{"formula": "GaIn5N6", "sg": "#25", "xc": "MACE-MPA-0 (machine-learned potential)", "bulk modulus [GPa]": 119}
{"formula": "Hf2Zr5N7", "sg": "C2/m", "xc": "PET-OMat-S (machine-learned potential)", "bulk modulus [GPa]": 240}
{"formula": "LuLaRb2S4", "sg": "#12", "xc": "MACE-MPA-0 (machine-learned potential)", "bulk modulus [GPa]": 38}
{"formula": "zinc metasilicate", "sg": "#44", "case": "initial space group Imm2", "xc": "DFT-PBEsol", "bulk modulus [GPa]": 213, "lab value": "ZnSiO3 (high-pressure P21/c clinopyroxene): bulk modulus 68 GPa (K0 of high-pressure phase)"}
{"formula": "Ru2TaLi", "sg": "#225", "case": "lattice fixed to that of LiWRu2", "xc": "DFT-PBE", "bulk modulus [GPa]": 224}
{"formula": "MgAlSi", "sg": "P4/nmm", "xc": "rev-vdW-DF2", "bulk modulus [GPa]": 61}
{"formula": "rocksalt aluminium nitride", "xc": "DFT (r2SCAN)", "bulk modulus [GPa]": 278, "lab value": "bulk modulus 304 GPa (shock compression equation of state)"}
{"formula": "LiBeAs", "sg": "P63/mmc", "xc": "PET-MAD-S 1.6 (machine-learned potential)", "bulk modulus [GPa]": 54}